Simulation summary

C15 GdAl₂ by DFT (r2SCAN) => ΔHf -0.6 eV per atom
SiO₂ (Cc, No. 9) by DFT (r2SCAN) (remark: without LO-TO splitting) => highest phonon wavenumber at q = 0 (without LO–TO splitting) 1209 cm-1; vs experimental value: SiO2 (rutile (stishovite), P42/mnm): highest zone-centre phonon 967 cm⁻¹ (Raman scattering)
Li2Rh (P63/mmc) by DFT (r2SCAN) (remark: the magnetic order is undecided) => largest local moment 0.15 μ_B, μ_0M_s 0.00 T, absolute DOS spin polarization at EF 0.00 %, energy of the lowest non-ferromagnetic order relative to the ferromagnetic state 0.0 meV per magnetic atom
PrNdTe₂ (R3m, No. 160) by r²SCAN+rVV10 => volume 32 Å^3/atom
CsAuGe₂Cl₆ (Pa-3, No. 205) by DFT (r2SCAN) => modulus of elasticity in shear 4 GPa, elastic modulus 11 GPa
Cs₅KTi₂O₇ (Pc, No. 7) by DFT (r2SCAN) => modulus of elasticity in shear 13 GPa, elastic modulus 35 GPa
Li₅C₁₈As (P-6m2, No. 187) by DFT (r2SCAN) => volume 10 Å^3/atom
Li₂Sn₂S₃(110) surface (C2/m, No. 12) by r²SCAN+rVV10 => surface energy per unit area 0.3 J/m^2
SrO2 (Pa-3) by DFT (r2SCAN) => ΔHf -2.0 eV per atom; vs experimental value: SrO2 (I4/mmm): formation enthalpy -633.6 kJ/mol (298 K, Kubaschewski thermochemical tables)
ScAl₃O₆ (R3, No. 146), temperature: 300, grain: 20 by DFT (r2SCAN) => κL along the highest-κ direction at 300 K (r2SCAN, BTE) 15.08 W m-1 K-1, isotopically pure average lattice thermal conductivity at 300 K (r2SCAN, BTE) 15.01 W m-1 K-1, 4-phonon to total scattering rate ratio for heat-carrying modes (phonon BTE, r2SCAN, 300 K) 2.0 %, Λ at κ_cum/κL = 0.5 (r2SCAN phonon BTE, 300 K) 55.5 nm, lattice thermal conductivity along the a axis at 300 K from the Boltzmann transport equation with r2SCAN 15.08 W m-1 K-1, phonon thermal conductivity along b at 300 K from r²SCAN Boltzmann transport calculations 15.08 W m-1 K-1
Zn2OSe (I-42d) by hybrid DFT (HSE06) => magnetization M 0.0 μB per atom
BiInTe₂(10-17) surface (R-3m, No. 166) by r²SCAN+rVV10 => surface energy per unit area 0.4 J/m^2